* Pt5SiH2 (P4/mmm): DFT (r2SCAN) volume 13.2 Å³/atom
* monoclinic Cs2FNbO3 (#8): DFT (r2SCAN) density 5.38 g/cm³, energy above competing phases 24 meV/atom, cohesive energy 5.20 eV/atom
* Ba2Sr2Ti3GeO12 (Pn-3m): DFT (r2SCAN) electronic permittivity by r2SCAN 5.34
* rhombohedral MnNiO6Tl2 (#146): r2SCAN+U net moment 0.50 μB/atom
* γ-GaSe (R3m), start: r²SCAN: G0W0@r2SCAN least direct gap by G0W0 from r2SCAN 2.05 eV, excess of the least direct gap over the band gap by G0W0 from r2SCAN 0.00 eV; vs measured: band gap 2.0 eV
* trigonal AgCl6LiPd (#149): r2SCAN, averaged at 300 K mean hole mass 0.966 mₑ
* monoclinic O5Sr2W (#12), spin polarisation off: DFT (r2SCAN) volume 13.5 Å³/atom
* tetragonal As2Ru2Y (#139): DFT (r2SCAN) density 8.39 g/cm³, energy above competing phases 75 meV/atom, cohesive energy 5.28 eV/atom, states at Fermi level 0.41 per eV per atom